NaBiOTe [P4/nmm, #129] by GGA-PBEsol → formation energy per atom -0.80 eV/atom
ZrCuAl [Imma, #74] by SevenNet-l3i5 (machine-learned potential) → volume 16.4 Å³ per atom
SnSc4Te7 [P-3m1] by rVV10 (remark: doubtful: the gap is so narrow that the bands may be inverted) → electron band mass 0.76 m_0
Cr₂CP₂ [R3̄m, #166] by vdW-DF-cx → volume 10.9 Å³ per atom
ferroelectric LiNbO3 [R3c], -1% biaxial strain in the (0001) plane by GGA-PBEsol (remark: without LO-TO splitting) → highest-frequency Γ mode without LO–TO splitting 880 cm-1; vs expt.: unstrained LiNbO3 (R-3): highest zone-centre phonon 738 cm⁻¹ (powder, Raman scattering)
SrIn₅ [F4̄3m, #216] by GGA-PBEsol (remark: doubtful) → N(E) within ~0.2 eV of E_F 0.503 states/eV per atom
Zr₂Al [I4/mcm, #140] by HISS+SOC → volume 21.1 Å³ per atom
TaIrSi [F4̄3m, #216] by HSE → calculated min. direct gap 1.952 eV